Benchmark for ScNi6Ge6 (P6/mmm)

### Density
| source | value | notes |
|---|---|---|
| r²SCAN | 8.04 g/cm³ | calculated |
| expt. | 7.72 g/cm³ | - |

### Volume
| source | value | notes |
|---|---|---|
| r²SCAN | 13.23 Å³/atom | calculated |
| expt. | 13.41 Å³/atom | diffraction |